{"compound": "SrAg4Sb2", "space_group": "R-3m", "method": "r2SCAN meta-GGA", "density of states within about 0.2 eV of the Fermi energy [states/eV per atom]": 0.131}
{"compound": "TaVSn2S6TeSe", "space_group": "No. 156", "method": "r2SCAN meta-GGA", "remark": "doubtful: it includes the strain energy of another functional's geometry", "formation energy referenced to the P3m1 phases of Ta2Sn2S6TeSe and V2Sn2S6TeSe [meV/atom]": -18.11}
{"compound": "In5GaN6", "space_group": "No. 157", "system": "substitutional tin impurity at the indium site (site 2 of 2), 1-in-15 replacement", "method": "WC", "remark": "doubtful: it includes the strain energy of another functional's geometry", "ΔE_sub [eV]": 0.44}
{"compound": "(100) ZrHf3O8 surface", "space_group": "No. 65", "system": "6.8 Å thin film", "method": "DFT (PBEsol)", "surface energy per unit area [J m-2]": 0.86}
{"compound": "CdCuGeO4", "space_group": "No. 26", "method": "DFT-LDA", "highest spin magnetic moment among all atomic sites [μ_B]": 0.561}
{"compound": "(11-20) InAlSb2 surface", "space_group": "No. 156", "system": "6.7 Å thin film", "method": "optB88-vdW", "electron affinity [eV]": 4.43}
{"compound": "In4Se3S", "space_group": "No. 156", "system": "neutral selenium-on-indium antisite (site 3 of 4), 32 atoms/cell", "method": "PBE+D3(BJ)", "mean radial shift ⟨Δr⟩ of the defect's first neighbours (negative if inward) [Å]": 0.005, "maximum atomic displacement in the host lattice [Å]": 0.554}
{"compound": "SiGe", "space_group": "R-3m", "system": "C substituting for Ge, under -1% of biaxial strain in the (0001) plane ({111} on the underlying cubic axes), 1 in 14", "measured": "Si0.5Ge0.5 (alloy, amorphous): optical gap = 1.43 eV (film, hydrogenated a-Si,Ge:H, about 50 at.% Ge, magnetron sputtered, Tauc plot)", "method": "GFN1-xTB (tight binding)", "remark": "doubtful", "calculated largest gap near EF [eV]": 0.413}
{"compound": "(110) B2 CoAl surface", "system": "6.0 Å thin film", "method": "DFT (PBE)", "surface energy per unit area [J m-2]": 2.18}
{"compound": "rock-salt ZrN", "space_group": "Fm-3m", "system": "(001) surface, 15.9 Å film", "method": "DFT (PBE)", "remark": "doubtful: it includes the strain energy of another functional's geometry", "surface energy per unit area [J m-2]": 1.33}
{"compound": "diamond-cubic Ge", "space_group": "Fd-3m", "method": "DFT (PBE)", "calculated HOMO-LUMO gap [eV]": 0.000}
{"compound": "B2 TiOs", "space_group": "Pm-3m", "system": "Pt substituting for Os, 1 in 16", "method": "DFT (PBEsol)", "density of states within about 0.4 eV of the Fermi energy [states/eV per atom]": 0.310}
{"compound": "(110) FeAl surface", "space_group": "No. 221", "system": "10.1 Å thin film", "method": "DFT (PBEsol)", "magnetic moment [μ_B/atom]": 0.62}
{"compound": "Li3Sb", "space_group": "No. 71", "method": "BLYP", "maximum zone-centre vibrational frequency of the computational cell [1/cm]": 376.6}
{"compound": "(010) MnP-type CrP surface", "system": "4.5 Å thin film", "method": "r2SCAN meta-GGA", "remark": "doubtful", "density of states within about 0.2 eV of the Fermi energy [states/eV per atom]": 0.807}
{"compound": "2H-WSe2", "system": "substitutional vanadium impurity at the tungsten site, 12.5% V doping, -0.5% biaxial strain in the (0001) plane", "method": "HSE06 hybrid DFT", "calculated HOMO-LUMO gap [eV]": 0.000}
{"compound": "NbSnS4", "space_group": "No. 164", "method": "LDA (VWN)", "density of states within about 0.4 eV of the Fermi energy [states/eV per atom]": 0.312}
{"compound": "rock-salt SnSe", "space_group": "Fm-3m", "system": "(001) surface, 9.1 Å film", "measured": "bulk SnSe (orthorhombic, Pnma): smallest direct gap = 1.2 eV (300 K)", "method": "DFT (PBEsol)", "calculated minimum direct band gap [eV]": 0.339}
{"compound": "HfMoO5", "space_group": "No. 6", "method": "PET-MAD-S 1.6 (machine-learned potential)", "mean atomic volume [Å3/atom]": 13.5}
{"compound": "SbAs7", "space_group": "No. 6", "system": "substitutional phosphorus impurity at the arsenic site (site 7 of 7), 1-in-28 replacement", "method": "PET-OMAD-S (machine-learned potential)", "remark": "doubtful: it includes the strain energy of another functional's geometry", "ΔE_sub [eV]": 0.17}
{"compound": "Ir2Pt2GeSi3", "space_group": "No. 6", "system": "substitutional arsenic impurity at the silicon site (site 2 of 3), 16.7% As doping", "method": "DFT (PBEsol)", "density of states within about 0.4 eV of the Fermi energy [states/eV per atom]": 0.204}
{"compound": "Pb2SnS2Se", "space_group": "No. 5", "method": "LAK", "mean atomic volume [Å3/atom]": 29.7}
{"compound": "Ti2AlN", "space_group": "P63/mmc", "system": "In substituting for Al, 1 in 8", "method": "DFT (PBE)", "unit-cell edge length a [Å]": 3.006, "c lattice constant [Å]": 13.70, "average distance from the dopant site to its 12 nearest neighbors [Å]": 2.947, "volume change per atom [%]": 1.218}
{"compound": "(10-10) NiAs-type CrTe surface", "space_group": "No. 194", "system": "14.0 Å thin film", "method": "r2SCAN meta-GGA", "electron work function [eV]": 4.63}
{"compound": "(100) monoclinic AlNbO4 surface", "system": "17.5 Å thin film", "method": "revPBE", "calculated bandgap energy [eV]": 3.14}
{"compound": "Cu3TeS3Cl", "space_group": "R3m", "measured": "a = 7.35, c = 10.387 Å (diffraction)", "method": "r2SCAN meta-GGA", "unit-cell edge length a [Å]": 7.339, "c lattice constant [Å]": 10.28}
{"compound": "HfWCN", "space_group": "No. 156", "system": "substitutional fluorine impurity at the carbon site, 1-in-9 replacement", "method": "r2SCAN+SOC", "density of states within about 0.4 eV of the Fermi energy [states/eV per atom]": 0.318}
{"compound": "TiH", "space_group": "No. 225", "system": "substitutional iron impurity at the titanium site, 1-in-16 replacement", "method": "DFT (PBEsol)", "density of states within about 0.4 eV of the Fermi energy [states/eV per atom]": 0.794, "spin polarization near the Fermi level [%]": -3.28, "total spin moment ms of the cell [μ_B]": 0.527, "highest spin magnetic moment among all atomic sites [μ_B]": 1.528}
{"compound": "AlIn2GaP3As", "space_group": "No. 8", "method": "DFT (PBE)", "formation enthalpy [eV/atom]": -0.35}
{"compound": "TiSn3S8", "space_group": "No. 166", "system": "neutral tin self-interstitial, 24-atom host supercell, chemical potentials taken from the elemental phases", "method": "PET-OMat-S (machine-learned potential)", "ΔEf [eV]": -0.60}
{"compound": "ZrSeTe", "space_group": "No. 156", "method": "PBE+D3(BJ)", "unit-cell edge length a [Å]": 3.801, "c lattice constant [Å]": 6.346}
{"compound": "LuTiN2", "space_group": "No. 123", "method": "DFT (PBEsol)", "remark": "without LO-TO splitting", "highest Γ-point phonon frequency [1/cm]": 612}